Computed values

1. TiSnS4 [I-4], +1.5% uniaxial strain along [001]: PBEsol V/N 24.9 Å³ per atom
2. Ba2Hf2Se3Te3 [P-6m2], under 1 GPa: MS2 DOS near E_F (about ±0.2 eV) 0.260 states/eV per atom
3. molybdenum tin platinum sulfide (MoSnPt2S8) [C2/m]: PBE D_calc 5.367 g/cm³, mean NN distance 2.431 Å, lattice parameter a 12.16 Å, b-axis length 7.215 Å, c lattice constant 7.331 Å, interaxial angle β in the conventional cell 124.0 °
4. strontium titanium oxide (SrTiO3) [R3m]: PBE+rVV10L calculated min. direct gap 2.432 eV; vs measured: SrTiO3 (perovskite, Pm-3m): smallest direct gap = 3.75 eV (ellipsometry)
5. cesium palladium iodide (Cs2PdI6) [I4/mmm], (001) in-plane biaxial strain of +1%: HSE06@PBE calculated VBM–CBM gap 0.86 eV
6. Ti2Mo2Ge3Si5 [Amm2]: optB88-vdW ΔH_f -0.15 eV/atom
7. CuAlTe2 [I-42d]: HSE06 calculated min. direct gap 1.976 eV; vs measured: band gap = 2.06 eV
8. niobium molybdenum selenide (NbMo3Se8) [Pmm2], -3% uniaxial strain parallel to [001]: GFN1-xTB (tight binding) (remark: doubtful: it relaxed to a cell whose proportions differ from the given one's by over 8%) V/N 18.8 Å³ per atom
9. lead hafnium titanium oxide (Pb2HfTiO6) [Pmm2]: PBEsol+U conduction-band effective mass 0.30 m_0
10. CuAu-I-type Ga2AsSb, -0.5% uniaxial strain parallel to [001]: PBE strain-induced change in total energy 0.136 meV/atom, uniaxial normal stress (compression negative) -0.310 GPa
11. In4P3Sb [P3m1]: PBE (remark: without LO-TO splitting) maximum zone-center phonon frequency (no LO-TO splitting) 304 cm^-1
12. FeSb2F12 [I-42d]: PBE+U magnetic moment 0.27 μB per atom
13. HfNb2V3N6 [P3m1], +2% uniaxial strain along [11-20], other dimensions held: BLYP calculated VBM–CBM gap 0.00 eV
14. titanium silicide (TiSi) [F-43m], under 12 GPa: PBEsol V/N 20.2 Å³ per atom
15. C40 NbSi2 [P6422]: PET-OMat-S (machine-learned potential) incompressibility 171 GPa; vs measured: bulk modulus = 191.5 GPa (single crystal, resonant ultrasound spectroscopy)
16. platinum palladium silicide (PtPdSi2) [Pmn21], (010) in-plane biaxial strain of -1%: r2SCAN V/N 14.8 Å³ per atom
17. platinum palladium nickel silicide (Pt2PdNiSi4) [Pm], under 4 GPa: PBE first-shell Pt bond distance (max.) 2.881 Å, (V − V_0)/V_0 -2.247 %
18. Ba2ZrPbO6 [P4/mmm]: PET-OMat-S (machine-learned potential) V/N 15.8 Å³ per atom
19. ScAl7N8 [Cm], +3% shear strain between [100] and [001]: LDA calculated min. direct gap 4.022 eV
20. cubic double perovskite Sr2GaSbO6, (110) in-plane biaxial strain of +1%: PBEsol calculated min. direct gap 0.889 eV
21. tungsten molybdenum silicide (WMoSi4) [C2/m], -2% uniaxial strain parallel to [100]: PBEsol strain-induced change in total energy 8.765 meV/atom, uniaxial normal stress (compression negative) -10.53 GPa
22. Mo4S7Se [P3m1], under 3 GPa: GLLB-SC conduction-band effective mass 0.58 m_0
23. PbGe2SiO8 [P3m1]: AM05 harmonic average of the effective mass of holes over crystal directions 2.752 m_0
24. xenotime-type ScPO4: PBEsol minimum optical phonon frequency ω_min at the Γ point (imaginary modes negative) 119.1 cm^-1, mean electronic dielectric constant ε_∞ 3.840, mean long-wavelength refractive index 1.960, linear birefringence (e-ray index minus o-ray index) 0.140
25. strontium niobium lead oxide (Sr2NbPbO6) [P4/mmm]: LDA V/N 14.3 Å³ per atom
26. indium gallium aluminum oxide (InGa2AlO6) [Cm], +2.25% shear deformation between [001] and [010]: PBE0@PBE calculated min. direct gap 4.641 eV
27. potassium sodium magnesium arsenide (KNaMg2As2) [P4mm], (100) in-plane biaxial strain of -1.5%: PBE conduction-band effective mass 0.13 m_0
28. TaVSiGe [Pmm2]: BLYP V/N 16.2 Å³ per atom
29. CaMoTe2Cl [I-4m2]: LDA V/N 27.2 Å³ per atom
30. alpha-quartz SiO2 [P3221], +2.4% strain along [0001], no Poisson relaxation: PBEsol minimum optical phonon frequency ω_min at the Γ point (imaginary modes negative) 111.7 cm^-1, mean electronic dielectric constant ε_∞ 2.450; vs measured: unstrained SiO2 (α-quartz, P3121): electronic permittivity = 2.4
31. orthorhombic KGdF4: PBE+U magnetic moment 1.17 μB per atom
32. SnGeSi2O8 [P3], under 6 GPa: r2SCAN+D3(BJ) conduction-band effective mass 0.55 m_0